Simulation summary

Formula, Space group, Case, Theory, Remark, Result, experiment
monoclinic silver(II) oxide, -, -, r2SCAN meta-GGA, -, K_0 76 GPa, -
orthorhombic Tl₂Ag₂GeTe₄, "Fmm2, No. 42", -, vdW-DF-cx, -, crystal density 7.76 g/cm^3; decomposition energy ΔE_d (compound minus competing phases) 17 meV atom⁻¹, -
FeCoSi, Pnma, -, r2SCAN meta-GGA, -, volume 11.0 Å³/atom, -
orthorhombic TlO(OH), "Pmn2₁, No. 31", (120)-oriented surface, r2SCAN meta-GGA, -, surface energy σ 0.68 J/m2, -
Al2SiS, I-42d, -, diffusion Monte Carlo on cohesion (with LDA's fixed nodes), -, diffusion Monte Carlo cohesive energy 4.14 eV atom⁻¹, -
(201) monoclinic In₂AlAsSe₃ surface, "Cm, No. 8", -, r2SCAN+rVV10, -, surface energy σ 0.60 J/m2, -
CrF5, Pbcm, -, r2SCAN+U+rVV10, -, volume 12.9 Å³/atom, -
hexagonal SrNi₂Ge, "P6₃/mmc, No. 194", -, r2SCAN meta-GGA, -, theoretical bandgap energy 0.00 eV, -
(101̄0) hexagonal K₂NaSb surface, "P6₃/mmc, No. 194", -, r2SCAN meta-GGA, -, surface energy σ 0.25 J/m2, -
orthorhombic yttrium(III) selenide, "Fddd, No. 70", -, HSE06 hybrid DFT, -, theoretical minimum direct band gap 2.12 eV, -
tetragonal SnSiO₄, "I4̄, No. 82", -, HSE06 hybrid DFT, -, theoretical minimum direct band gap 5.43 eV, -
CuTi4Se8, P-3m1, -, DFT (PBEsol), -, volume 19.6 Å³/atom, -
LiBC4N4, P-43m, -, r2SCAN meta-GGA, -, volume 16.6 Å³/atom, -
(112̄0) rhombohedral InGaAsP surface, "R3m, No. 160", -, r2SCAN meta-GGA, -, surface energy σ 0.69 J/m2, -
MnBO3, C2/c, -, G0W0 from HSE06, -, "smallest direct QP gap between same-spin bands from one-shot GW on HSE06 3.00 eV; CBM spin splitting ΔE_CBM (G₀W₀/HSE06) 1.93 eV; G0W0 quasiparticle band gap with an HSE06 starting point 2.87 eV; VBM spin splitting (G0W0, HSE06 starting point) 1.46 eV", -
tetragonal Al₂SnTe, "I4̄2d, No. 122", -, r2SCAN+rVV10, -, formation energy from the elements -0.14 eV atom⁻¹, -
hexagonal FeAl₆Si₂, "P6̄2m, No. 189", -, r2SCAN meta-GGA, -, crystal density 3.33 g/cm^3; decomposition energy ΔE_d (compound minus competing phases) 94 meV atom⁻¹; cohesive energy 3.97 eV atom⁻¹; electronic DOS g(E_F) 0.19 per eV per atom, -
rhombohedral YBiO₃, "R3c, No. 161", -, G0W0 with spin-orbit coupling, -, theoretical bandgap energy 4.57 eV, "YBiO3 (defective fluorite-type cubic, Fm-3m): smallest direct gap 3.6 eV (film, spectroscopic ellipsometry and optical transmission)"
CaB2C6, Amm2, -, r2SCAN meta-GGA, -, formation energy from the elements -0.20 eV atom⁻¹, -
Ti2VC3, Immm, -, r2SCAN meta-GGA, -, K_0 282 GPa, -
rhombohedral Ba₂MnB₆O₁₂, "R3̄, No. 148", -, spin-polarised G0W0 from HSE06 (with r2SCAN+U's spin-orbit coupling added), -, exchange splitting of the conduction band minimum from G0W0 on top of HSE06 including spin-orbit coupling 0.06 eV; G0W0(HSE06) quasiparticle gap including SOC 6.75 eV; HSE06+G0W0+SOC energy of the lowest empty d level relative to the conduction band minimum 1.65 eV, -
monoclinic ScV₂O₆, "Cm, No. 8", -, HSE06 hybrid DFT, -, theoretical bandgap energy 2.10 eV, -
pyrochlore gadolinium ruthenate, -, -, r2SCAN meta-GGA, the magnetic order is undecided, magnetic moment 0.00 μ_B/atom, -
rhombohedral Tl₂BiSbTe₄, "R3̄m, No. 166", -, r2SCAN+rVV10, -, K_0 35 GPa, -